Simulation summary

At the PBEsol level, MoRuN2 in P-3m1 shows a density of states within about 0.2 eV of the Fermi energy of 0.819 states/eV per atom, an average Fermi velocity of 3.866 10⁵ m/s, a VRH shear modulus G of 123.5 GPa, an aggregate Young's modulus Y (VRH) of 333.1 GPa, an elastic stiffness coefficient c11 of 450.4 GPa and an elastic stiffness coefficient c12 of 303.4 GPa.
At the revTPSS level, Sn2PbBaO6 in I4mm (lattice fixed to that of BaPbTi2O6) shows an average electron effective mass of 0.27 m_0.
At the GLLB-SC level, BiCuSbCl in P3m1 (remark: doubtful) shows a direction-averaged hole mass mh (harmonic mean) of 0.196 m_0.
In the lab, unstrained HfGeO4 (I41/a) shows a volume of 10.34 Å³/atom (diffraction). At the PBE level, HfGeO4 in I41/a (+0.75% uniaxial strain along [110]) shows a volume per atom of 10.7 Å³ per atom.
According to PET-OMat-S (machine-learned potential), Nb4TaN5 in P-6m2 (+2% uniaxial deformation along [11-20]) has a strain energy of 6.759 meV/atom and a uniaxial stress (tension positive) of 9.641 GPa.
At the PET-OMat-S (machine-learned potential) level, FeLi2P2Se6 in P312 shows an enthalpy of formation of -0.44 eV per atom.
According to MACE-MPA-0 (machine-learned potential), InScO3 in R3c has a VRH shear modulus G of 71.39 GPa, an aggregate Young's modulus Y (VRH) of 186.7 GPa, an elastic stiffness coefficient c11 of 274.5 GPa, an elastic stiffness coefficient c12 of 134.2 GPa, an elastic stiffness coefficient c13 of 103.9 GPa and an elastic stiffness coefficient c33 of 234.3 GPa.
At the r2SCAN level, hexagonal lithium zinc antimonide in P63mc (pressurized to 6 GPa) shows a direction-averaged hole mass mh (harmonic mean) of 0.182 m_0.